DFT results

## ZnO (I4cm)
Tersoff (force field) results
remark: doubtful: it relaxed to a cell whose proportions differ from the given one's by over 8%
volume: 14.3 Å³/atom
measured: ZnO (P63mc): volume 11.90 Å³/atom (293 K, diffraction)

## Ti3In (I4/mmm), uniaxial [001] strain of +1%
HSE06 results
density of states within about 0.2 eV of the Fermi level: 0.540 states/eV per atom
mean Fermi velocity: 3.995 10⁵ m/s
energy relative to the unstrained cell: 0.911 meV/atom
uniaxial stress, positive in tension: 1.790 GPa

## Mn2W (C2/m)
PBEsol results
net moment: 0.77 μB/atom

## Lu2AgSn (Fm-3m)
r²SCAN results
volume: 23.4 Å³/atom

## Ta2ZrSi3C6 (P3m1)
r²SCAN+D3(BJ) results
energy of formation: -0.08 eV/atom

## CsGeSbCl6 (P312)
PET-OMAD-S (machine-learned potential) results
volume: 34.8 Å³/atom

## Pb2HgSnTe4 (P4mm)
HSE06 results
density of states within about 0.2 eV of the Fermi level: 0.211 states/eV per atom

## Zr3GeO8 (I-42m)
r²SCAN+D3(BJ) results
static permittivity: 22.8